Calculated properties

With PBE, we obtain for the (0001) surface of Ni2In3 (P-3m1) (5.4 Å film) a work function of 4.27 eV.
With r2SCAN, we obtain for a neutral Vac_Mn center in tetragonal NiPtFeMn (P4mm) (periodic cell with 32 atoms) a DOS within ~0.4 eV of EF of 0.588 states/eV per atom, a spin polarization around the Fermi energy of -44.63 %, a net μ_spin per cell of 59.71 Bohr magnetons and a largest on-site spin moment of 3.757 Bohr magnetons.
With PBE, we obtain for the (101̄0) face of trigonal Bi₂NiPd (P3̄m1) (14.7 Å thin film) a surface energy of 0.64 J/m2.
Measurements on AlAs (F-43m) find a volume of 22.67 Å³/atom (diffraction). Calculations on AlAs with PBE yield a mean atomic volume of 23.5 Å³/atom.
With PBE, we obtain for the (110) face of 3C-SiC (F4̄3m) (hydrogen-terminated film, 6.2 Å thick) a CBM depth below vacuum of 2.70 eV.
With PBE, we obtain for a (11-20) film of TaNbSi (about 8 Å thick, with Ge for the outermost Si) a calculated band gap Eg of 0.00 eV.
Calculations on a Sn_Sb center in orthorhombic GaMg₆Sb (Pmm2) (substitution level 1/4) with PBE (remark: doubtful: it includes the strain energy of another functional's geometry) yield a substitution energy of 0.09 eV.
With PBEsol, we obtain for monoclinic SnHfS₄ (Pc) a formation energy from the elements of -0.93 eV/atom.
Calculations on the (001) face of niningerite (MgS) (15.5 Å thin film) with r2SCAN yield a calculated band gap Eg of 3.46 eV.
Calculations on monoclinic Sn₂SiGe₃ (Cm) with PBEsol yield a bulk modulus B of 61 GPa.
Calculations on Ge substituting for Al (next to 6 Al, 4 Ir and 4 Ni) in IrCoNiAl3 (P4mm) (16.7% Ge) with r2SCAN yield a DOS within ~0.4 eV of EF of 0.288 states/eV per atom, a spin polarization around the Fermi energy of 1.89 %, a net μ_spin per cell of 1.729 Bohr magnetons and a largest on-site spin moment of 0.877 Bohr magnetons.
With PBEsol, we obtain for a Li_Mg center in rhombohedral Ni₃Mg₃As₄ (R3m) (substitution level 1/9) an a of 7.969 Å, a unit cell dimension c of 9.768 Å, an average nearest-neighbor distance at the 8-coordinate dopant site of 2.730 Å and a volumetric strain based on volume per atom of -0.766 %.
Calculations on the (110) face of cubic HfSr₂SiO₆ (Fm3̄m) (10.9 Å thin film) with r2SCAN+D3(BJ) yield a calculated band gap Eg of 1.75 eV.
Calculations on a sheet of 3R-MoTe2 (R3m) (1 layer) with LDA yield a cleavage energy Ecl of 0.24 J/m2.
Calculations on a neutral Vac_Ti center in rhombohedral TiZr₂HfN₄ (R3m) (periodic cell with 32 atoms) with PBEsol yield a DOS within ~0.4 eV of EF of 0.291 states/eV per atom.
With r2SCAN, we obtain for orthorhombic Sn₂SiGeO₈ (Immm) a density of 6.265 g/cm^3, a ⟨dNN⟩ of 1.859 Å, an a of 6.002 Å, a b-axis lattice constant of 6.352 Å, a unit cell dimension c of 6.481 Å and an average bond length from Ge to its 6 closest atoms of 1.919 Å.
Calculations on monoclinic Mo₆C₅ (C2/m) with MACE-MPA-0 (machine-learned potential) yield a bulk modulus B of 259 GPa.
With PBE+D3, we obtain for the (010) face of orthorhombic Zn₂Cd₂MgTe₅ (Imm2) (8.9 Å thin film) a calculated Eg (direct) of 1.955 eV.
Calculations on an ultrathin sheet of monoclinic Sn₂HfSe₆ (C2/m) (2 layers thick) with PBE+D3(BJ) (remark: doubtful: the gap is so narrow that the bands may be inverted) yield a me* of 0.78 m_e.
Calculations on a neutral Vac_O center (next to 3 Al and 1 Mg) in cubic Al₄CuMgO₈ (F4̄3m) (periodic cell with 28 atoms) with PBEsol yield a largest on-site spin moment of 0.171 Bohr magnetons.
Calculations on a Sb_Si center (site 7 of 8) in monoclinic Si₄GeC (Pm) (substitution level 1/24) with PBEsol (remark: doubtful) yield a substitution energy of -0.18 eV.
With PBEsol, we obtain for an In_Hf center in tetragonal ordered Zr₀.₅Hf₀.₅O₂ (P4̄m2) (substitution level 1/4) an a of 3.604 Å, a unit cell dimension c of 5.142 Å, an average nearest-neighbor distance at the 4-coordinate dopant site of 2.116 Å and a volumetric strain based on volume per atom of 1.758 %.
Calculations on the (010) face of orthorhombic Y₂InSc₂N₅ (Immm) (9.3 Å thin film) with PBEsol yield a VBM depth below vacuum of 3.73 eV.
Calculations on a neutral Vac_Ti center in cubic perovskite TiSrO₃ (periodic cell with 40 atoms) with PBEsol (remark: doubtful: the moment doesn't fit the electron count, so bands are partly filled on this k-mesh) yield a net μ_spin per cell of 3.333 Bohr magnetons and a largest on-site spin moment of 0.371 Bohr magnetons.
As measured, ZnGaInO4 (amorphous) has a density of 5.9 g/cm³ (film, X-ray reflectivity). With r2SCAN, we obtain for rhombohedral ZnGaInO₄ (R3m) an a of 3.311 Å, a unit cell dimension c of 25.76 Å, a density of 6.395 g/cm^3, a ⟨dNN⟩ of 1.981 Å and a minimum interatomic distance of 1.911 Å.
Calculations on an In_Zn center in tetragonal ZnPdSrSi₂ (I4̄m2) (substitution level 1/5) with PET-OMAD-S (machine-learned potential) yield a substitution energy of 0.43 eV.
With r2SCAN, we obtain for an ultrathin sheet of monoclinic ordered ZrSe₁.₅S₀.₅ (Cm) (2 layers thick) (remark: doubtful) a CBM depth below vacuum of 5.35 eV.
Calculations on orthorhombic NiIrSi₂ (Pmm2) with PBE yield a DOS within ~0.4 eV of EF of 0.313 states/eV per atom.
Calculations on a (110) film of Mn2PdNi (about 8 Å thick (on the ordered crystal's own axes), with Co for the outermost Mn) with PBE yield a total magnetic moment per atom of 1.62 μB/atom.
With WC, we obtain for the (001) face of tetragonal CuNi (P4/nmm) (7.0 Å thin film) a work function of 4.54 eV.
Calculations on orthorhombic AlCuNi (Imm2) with PBEsol (remark: doubtful: it includes the strain energy of another functional's geometry) yield a formation energy from the elements of -0.35 eV/atom.
Calculations on tetragonal BaLi₄N₂ (I4₁/amd) with HSEsol yield a calculated Eg (direct) of 1.882 eV.